Computed values

Ga3AlP2As2 (space group Cm); DFT (PBE) (remark: doubtful); orientationally averaged electronic relative permittivity εr,∞: 11.32; polarization-averaged long-wavelength refractive index: 3.364
Pb3Si (space group P-4m2); PET-OMAD-S (machine-learned potential) (remark: without LO-TO splitting); ω_max(Γ): 263 cm-1
Eu3Sb5O12 (space group I-43m); r2SCAN+D4; magnetization M: 0.90 μB/atom
Cu2O (space group Pn-3m), -1.2% biaxial strain in the (110) plane; rigid-ion Morse (force field) (remark: without LO-TO splitting); ω_max(Γ): 721 cm-1 [experiment: unstrained Cu2O (cuprite, Pn-3m): highest zone-centre phonon 605 cm⁻¹ (single crystal, infrared reflectance with Kramers-Kronig transformation)]
monoclinic Zn5CdO6 (space group Cm, #8), -2% uniaxial deformation along [100]; PET-OMAD-S (machine-learned potential); mean atomic volume: 12.4 Å³ per atom
rhombohedral aluminum carbide, biaxially strained by +1.2% in the (11-20) plane; DFT (PBE); minimum optical phonon frequency ω_min at the Γ point (imaginary modes negative): 168.1 cm-1
monoclinic potassium niobate (KNbO3) (space group C2/m, #12); DFT (PBEsol); ΔE (vs. R3m phase): 89.87 meV per atom
B2 FeCo; DFT (PBE) (remark: doubtful); average electron speed at the Fermi level: 3.478 10⁵ m/s
AuCu3-type Ga3Sc; DFT (PBE) (remark: doubtful); average electron speed at the Fermi level: 6.372 10⁵ m/s
rhombohedral Zr4HfC2P3 (space group R-3m, #166); DFT (PBE); theoretical band gap: 0.00 eV
ReSeTe, 2D form; r2SCAN meta-GGA; workfunction: 4.24 eV
monoclinic Al3Ga3P2N4 (space group Cm, #8); DFT (PBEsol); theoretical minimum direct band gap: 2.403 eV